Simulation summary

compound  symmetry  case  functional  result  experiment
orthorhombic Cs2Mg3SnP4  No. 72  -  G0W0 from r2SCAN (with r2SCAN's spin-orbit coupling added)  calculated least direct gap by G0W0 with spin-orbit coupling 2.70 eV; calculated excess of the least direct gap over the band gap by G0W0 with spin-orbit coupling 0.00 eV  -
monoclinic RhSnS  No. 14  temperature: 600, bands: hse06  Boltzmann transport with scattering in proportion to the density of states (r2SCAN's bands fitted to HSE06's, with spin-orbit coupling)  Seebeck coefficient without doping at 600 K, with scattering in proportion to the density of states 466 μV/K  -
Sr2Bi2Te5  P-3m1  -  strained cells' stresses (r2SCAN+rVV10)  longitudinal modulus, as AMSET was given it 59 GPa  -
tellurobismuthite (dibismuth tritelluride)  -  -  r2SCAN+rVV10  volume 35.1 Å³ per atom  volume = 33.87 Å³/atom (diffraction)
HgZn3Se4  Pmn21  -  AMSET without the carriers' screening of phonons (r2SCAN's bands fitted to HSE06's, with spin-orbit coupling)  share of polar phonons in the pure crystal's scattering of holes at 600 K 96 %; ratio of the best axis's peak power factor with holes at 600 K by AMSET to the worst axis's at that doping 1.1; peak power factor with holes at 600 K by AMSET along the best axis 6.9 μW/(cm K²); conductivity with 10¹⁹ holes per cm³ at 600 K by AMSET 14 S/cm; mobility with 10¹⁹ holes per cm³ at 600 K by AMSET 9 cm²/(V s)  -
triclinic Li4TeO5  No. 2  -  HSE06 hybrid DFT  calculated band gap 4.90 eV  -
SnS2  Fdd2  -  HSE06+D3  volume 29.1 Å³ per atom  -
Zr3AlC  Cmcm  -  r2SCAN, from the optical spectrum  plasma energy of the free electrons 3.73 eV  -